First-principles data

rhombohedral CdSnO3, (0001)-oriented surface, 19.7 Å thick film
functional: DFT (LDA)
CBM depth below vacuum: 5.24 eV

TaC [I4/mmm], neutral C vacancy, under -1.6% of biaxial strain in the (001) plane, 32-atom cell
functional: DFT-PBEsol
density of electronic states g(E) within roughly 0.4 eV on either side of the Fermi level: 0.317 states/eV per atom

Al2AsSb [P-4m2], Sn incorporated on the Al sublattice, sublattice concentration 1/16
functional: DFT-r2SCAN
lattice parameter a: 4.224 Å
c-axis length: 5.949 Å
average of the 4 shortest interatomic distances from the doping site: 2.775 Å
per-atom volume change ΔV/V_0: 1.772 %

CoAg [R-3m], (10-10)-oriented surface, 6.2 Å thick film
functional: DFT-PBEsol
average nearest-neighbor distance: 2.485 Å
film thickness (nucleus to nucleus): 5.140 Å
shortest interatomic distance d_min: 2.297 Å

Ti2ZrRuO8 [Immm]
functional: DFT-PBE
crystallographic density D_x: 5.087 g cm⁻³
average nearest-neighbor distance: 1.986 Å
lattice parameter a: 6.075 Å
lattice constant b: 6.665 Å
c-axis length: 6.709 Å
average distance from Ru to its 6 nearest neighbors: 2.011 Å

orthorhombic NiGe [Pnma], (100) surface, 8.1 Å film
functional: DFT-PBE
γ_surf: 1.68 J/m²

NaAg3Li4S4 [P-43m]
functional: SevenNet-0 (machine-learned potential)
formation energy per atom: -0.79 eV atom⁻¹

D023 ZrAl3 [I4/mmm], (100)-oriented surface, 4.0 Å thick film
functional: MS2
density of electronic states g(E) within roughly 0.2 eV on either side of the Fermi level: 0.558 states/eV per atom

AlB2N2P [Imm2], (100)-oriented surface, 6.7 Å thick film
functional: DFT-r2SCAN
remark: doubtful: it includes the strain energy of another functional's geometry
γ_surf: 0.57 J/m²

AlIr [R-3m], neutral H interstitial, 32-atom cell
functional: DFT (LDA)
density of electronic states g(E) within roughly 0.4 eV on either side of the Fermi level: 0.490 states/eV per atom

Sc4InN5 [C2/m], (100)-oriented surface, 13.8 Å thick film
functional: DFT-PBEsol
γ_surf: 3.32 J/m²

TiBi2AlO6 [R-3]
functional: DFT-r2SCAN
calculated energy gap: 0.00 eV

InGa4P5 [I-4]
functional: GW (G0W0 from PBE)
calculated energy gap: 2.06 eV

TaWMoN3 [R3], neutral Ta antisite on the Mo site, supercell size: 24 atoms, reference: pure elements
functional: DFT (LDA)
remark: doubtful: it includes the strain energy of another functional's geometry
ΔE_f: -1.75 eV

La3Sc [P6_3/mmc]
functional: PET-OMat-S (machine-learned potential)
isotropic shear modulus μ (Hill approximation): 11.41 GPa
VRH Young's modulus: 29.95 GPa
C11: 41.10 GPa
C12: 15.51 GPa
C13: 19.48 GPa
C33: 51.34 GPa

AlGaP2 [Cm]
functional: DFT-PBEsol
average distance from P to its 4 nearest neighbors: 2.362 Å

β-Si3N4 [P6_3/m]
functional: DFT (LDA)
remark: doubtful: it includes the strain energy of another functional's geometry
formation energy per atom: -1.40 eV atom⁻¹
observed: formation enthalpy = -828 kJ/mol (powder, 298.15 K, fluorine combustion calorimetry)

SiO2 [Cc], (010) surface, 8.8 Å film
functional: DFT-PBE
γ_surf: 1.74 J/m²
observed: SiO2 (phase not stated): mean surface energy = 0.3 J/m²

Sc2Al3Ga [R-3m]
functional: DFT (LDA)
remark: doubtful: it includes the strain energy of another functional's geometry
formation energy per atom: -0.54 eV atom⁻¹

Li2ZrN2 [P-3m1], (10-11)-oriented surface, 7.5 Å thick film
functional: DFT-r2SCAN
CBM depth below vacuum: 2.12 eV

InScO3 [C2/m], (100)-oriented surface, 17.5 Å thick film
functional: DFT-PBE
average nearest-neighbor distance: 2.070 Å
film thickness (nucleus to nucleus): 15.94 Å
shortest interatomic distance d_min: 1.999 Å

LiScBiNbO6 [Pm]
functional: DFT-PBEsol
remark: doubtful: the cell and its end members may not have kept one structure
energy of mixing ΔE_mix (reference states: LiBi2NbO6 and LiSc2NbO6, both in space group Pm): -42.60 meV atom⁻¹

HfO2 [P4_2/nmc], (100)-oriented surface, 3.6 Å thick film
functional: rSCAN
ionisation energy: 6.48 eV

VWN2 [Imm2]
functional: SevenNet-0 (machine-learned potential)
formation energy per atom: -0.65 eV atom⁻¹

1T''-NbTe2, (010)-oriented surface, 7.2 Å thick film
functional: DFT-PBEsol
average nearest-neighbor distance: 2.644 Å
film thickness (nucleus to nucleus): 6.165 Å
shortest interatomic distance d_min: 2.574 Å

RuPtGeSi [P21], (001) surface, 14.8 Å film
functional: DFT-PBE
γ_surf: 1.48 J/m²

Hf2ZrTi2N5 [I4/mmm]
functional: DFT-PBEsol
density of electronic states g(E) within roughly 0.2 eV on either side of the Fermi level: 0.392 states/eV per atom

SnGeO4 [P-42_1m], (001)-oriented surface, 18.3 Å thick film
functional: PBE+D3(BJ)
remark: doubtful: it includes the strain energy of another functional's geometry
γ_surf: 2.40 J/m²

TiGe2O6 [C2]
functional: LAK
remark: doubtful: it includes the strain energy of another functional's geometry
energy of mixing ΔE_mix (reference states: TiO2 and GeO2, both in space group P3221): -3.123 meV atom⁻¹

Si3GeSn2 [Imm2], (100) surface, 4.1 Å film, hydrogen-capped
functional: HSE06@PBE
ionisation energy: 5.23 eV

WSSe [P3m1], Cl incorporated on the S sublattice (site 2 of 4), sublattice concentration 1/12
functional: rev-vdW-DF2
remark: doubtful
net spin magnetization integrated over the cell: 0.354 μB
highest spin moment of any atom: 0.067 μB

Mn9Cu3C2N [P-3m1]
functional: DFT-PBEsol
atomic volume: 10.7 Å3/atom